Calculated properties

formula, space group, system, lab value, theory, remark, result
Mg₂Pd₂Zn intermetallic, Immm, -, -, DFT (r2SCAN), -, lowest optical phonon frequency at Γ (imaginary shown as negative) 65.20 cm⁻¹
Cs₂Pd₃Se₄ (cesium palladium selenide), Fmmm, -, -, DFT-PBEsol, without LO-TO splitting, highest Γ-point phonon frequency 255 cm⁻¹
LaMnCo2, R-3m, -, -, optPBE-vdW, -, density of states within about 0.2 eV of the Fermi energy 1.023 states/eV per atom; average Fermi velocity 2.196 10⁵ m/s; DOS spin polarization near EF -42.14 %; largest single-site spin moment (m_max) 2.186 Bohr magnetons
K₂CsOI, P4/mmm, -, -, TASK, -, computed bandgap energy 2.7 eV
HfTi₂IrAu₂Al₃, Amm2, -, -, DFT (r2SCAN), -, electron-phonon interaction constant lambda 0.367; mean free path le of conduction electrons at 300 K 4.035 nm
AgAlB₄ (silver aluminum boride), Immm, -, -, hybrid DFT (HSE06), -, density of states within about 0.2 eV of the Fermi energy 0.143 states/eV per atom
Y₂AgHgGa₄Al₂, C222, -, -, DFT-PBEsol, -, formation enthalpy -0.4 eV atom⁻¹
CuAl₅ intermetallic, Pmmm, -, -, PET-OMAD-S (machine-learned potential), -, isotropic shear modulus μ (Hill approximation) 30.41 GPa; aggregate Young's modulus Y (VRH) 81.78 GPa; ν (Hill average) 0.345; longitudinal sound speed in the polycrystalline material 5.953 km/s; transverse elastic wave velocity in the polycrystal 2.898 km/s; elastic Debye temperature θD 391.6 K
ordered Mg₀.₅Cd₀.₅Pd, Fm-3m, in the unit cell of MgPd₂Cu, -, HSE03, -, density of states within about 0.2 eV of the Fermi energy 0.325 states/eV per atom; average Fermi velocity 9.388 10⁵ m/s
Rb₃Al₂GaBi₃H₃, R3, +2% [1-100] uniaxial strain, -, hybrid DFT (HSE06), -, computed bandgap energy 0.7 eV
Ti₃TaN (titanium tantalum nitride), Pm-3m, in the unit cell of Hf₃TaN, -, LDA (VWN), -, computed bandgap energy 0.0 eV
ordered Si₀.₅Ge₀.₁₂₅Sn₀.₃₇₅, P-43m, -, -, PET-OMat-S (machine-learned potential), -, Vickers hardness HV from an empirical formula 5.646 GPa; longitudinal sound speed in the polycrystalline material 4.989 km/s; transverse elastic wave velocity in the polycrystal 2.964 km/s; elastic Debye temperature θD 328.2 K
cadmium hafnate (CdHfO₃), R-3, "+2.4% biaxial strain in (10-10), no Poisson relaxation", -, DFT-PBEsol, -, total energy per atom referenced to zero strain 14.29 meV atom⁻¹; direction-averaged in-plane stress σip (positive for tension) 6.946 GPa
Al₂Se₅ (aluminum selenide), C2/m, -3% [010] uniaxial strain, -, rVV10, -, computed bandgap energy 1.3 eV
V₅Si (vanadium silicide), Cmmm, -, -, DFT (r2SCAN), -, formation enthalpy -0.3 eV atom⁻¹
NbCuNi6, Cmmm, at 4 GPa, -, r2SCAN+SOC, -, mean atomic volume 11 A^3/atom
Cd3InAlS6, R3m, -, -, rVV10, -, C44 12.37 GPa; ν (Hill average) 0.398
Al5P3As2, C2, -, -, DFT (LDA), -, formation enthalpy -0.6 eV atom⁻¹
TaB, Cmcm, -, -, revTPSS, -, density of states within about 0.2 eV of the Fermi energy 0.212 states/eV per atom; average Fermi velocity 6.605 10⁵ m/s
gamma-indium monoselenide, -, strained +3.38% in shear between [1-100] and [11-20], "unstrained InSe (gamma (layered), R3m): highest zone-centre phonon = 227 cm⁻¹ (Raman)", DFT (LDA), without LO-TO splitting, highest Γ-point phonon frequency 230 cm⁻¹
Pd₃PtAg₂S₆ (palladium platinum silver sulfide), P-3m1, -, -, TPSSh, -, computed bandgap energy 1.1 eV
VRuCu2, P4/mmm, -, -, DFT (LDA), -, density of states within about 0.2 eV of the Fermi energy 0.737 states/eV per atom; average Fermi velocity 3.076 10⁵ m/s
TiRh2Ga, P4/mmm, -, -, AM05, -, density of states within about 0.2 eV of the Fermi energy 0.715 states/eV per atom; average Fermi velocity 3.839 10⁵ m/s
YRh₂Sn intermetallic, I4/mmm, strained +1.5% in shear between [110] and [001], -, DFT-PBEsol, -, density of states within about 0.2 eV of the Fermi energy 0.377 states/eV per atom; average Fermi velocity 5.559 10⁵ m/s; total energy per atom referenced to zero strain 0.880 meV atom⁻¹; shear stress τ 1.056 GPa